[DFT (PBEsol)] hexagonal TaSi₂, +1% axial strain in the [112̄0] direction: volume = 14.5 Å³/atom [experimental value: unstrained TaSi2 (P6422): volume 14.47 Å³/atom (diffraction)]